SO₂ (space group Aea2, no. 41) / LDA / volume: 14.7 Å³ per atom [observed: volume 18.45 Å³/atom (143 K, diffraction)]
spinel Zr₃N₄ / HSE06 / volume: 13.5 Å³ per atom [observed: Zr3N4 (I-43d): volume 10.94 Å³/atom (diffraction)]
ordered Sr₀.₂₅Ca₀.₇₅RhSn (space group I4mm, no. 107) / r2SCAN+D3(BJ)-ATM / volume: 23.5 Å³ per atom
InCa₃O (space group Pm-3m, no. 221) / optB88-vdW / volume: 22.8 Å³ per atom
In₄AuCu (space group P4/mmm, no. 123) / rMS-RPBEl / volume: 22.3 Å³ per atom
Al₃CuAg₂ (space group P-3m1, no. 164) / r²SCAN / volume: 15.2 Å³ per atom
tetragonal zircon VBiO₄ / LDA / volume: 14.2 Å³ per atom [observed: volume 14.63 Å³/atom (diffraction)]
Ca₃As₂P (space group P-62m, no. 189), uniaxial strain ∥ [0001]: -1.5% / PBEsol / volume: 24.5 Å³ per atom
Sr2GeSe4 (space group Ama2) / PBEsol+D3(BJ) / volume: 26.7 Å³ per atom [observed: volume 28.70 Å³/atom (diffraction)]
CdZn3Se4 (space group P-43m) / r²SCAN / volume: 24.2 Å³ per atom
Sn2ZnO3 (space group C2/m) / MACE-MPA-0 (machine-learned potential) / volume: 16.9 Å³ per atom
LiHgBr3 (space group C2/m) / r2SCAN+D3(BJ) / volume: 28.9 Å³ per atom
Al₃Cu₂NiZrY₂ (space group Amm2, no. 38) / PBEsol / volume: 17.5 Å³ per atom
HgPdTl₂Cl₆ (space group C2/m, no. 12) / r²SCAN / volume: 29.0 Å³ per atom
AlHgSBr (space group P3m1, no. 156) / PET-OMat-S+D3(BJ) (machine-learned potential) / volume: 27.1 Å³ per atom
RhAg4 (space group I4/m), -2.4% uniaxial strain along [001] / PET-OMat-S (machine-learned potential) / volume: 16.9 Å³ per atom